DFT-PBEsol run on SiO₂ (space group P1) finished: mean atomic volume = 17.2 A^3/atom [experiment: volume = 14.74 Å³/atom (diffraction)]